Simulation summary

C40 CrSi2, +1.2% [0001] uniaxial strain; DFT (PBEsol); a: 4.355 Å; lattice constant c: 6.391 Å; ρ_calc: 5.133 g/cm^3; mean distance to the closest neighbouring atom: 2.473 Å; distance from silicon to the closest atom in its first coordination shell: 2.472 Å; longest Si–X distance (X = first-shell neighbor): 2.517 Å; vs experiment: unstrained CrSi2 (C40, P6222): a = 4.42, c = 6.35 Å, density = 4910 kg/m³
Sc2In2GaN5 in R3m, +3% uniaxial strain along [0001]; r2SCAN meta-GGA; CBM effective mass: 0.39 m₀
trigonal PbMnPAs in P3m1; MACE-MPA-0 (machine-learned potential); E_form: 0.11 eV/atom
cubic PtSb2 in Pa-3, using the AuSb2 cell parameters; DFT-LDA (remark: without LO-TO splitting); maximum zone-center phonon frequency (no LO-TO splitting): 171 cm⁻¹; vs experiment: unstrained PtSb2 (Pa-3): highest zone-centre phonon = 202 cm⁻¹ (single crystal, 295 K, far-infrared reflectivity)
MoSeTe, sheet; SevenNet-l3i5 (machine-learned potential); lowest zone-center optical phonon frequency (negative if imaginary): 100.9 cm⁻¹
β1-NiZn; DFT (PBE); electronic density of states near the Fermi level (within about 0.2 eV): 0.310 states/eV per atom; mean magnitude of the group velocity on the Fermi surface: 7.283 10⁵ m/s
antiperovskite La3InO in Pm-3m; HSEsol; calculated E_g: 0.00 eV; vs experiment: band gap = 0 eV (perovskite, a metal, no gap)
hexagonal Ge3Si in P-6m2, +3% [0001] uniaxial strain; DFT-LDA; lowest zone-center optical phonon frequency (negative if imaginary): 53.26 cm⁻¹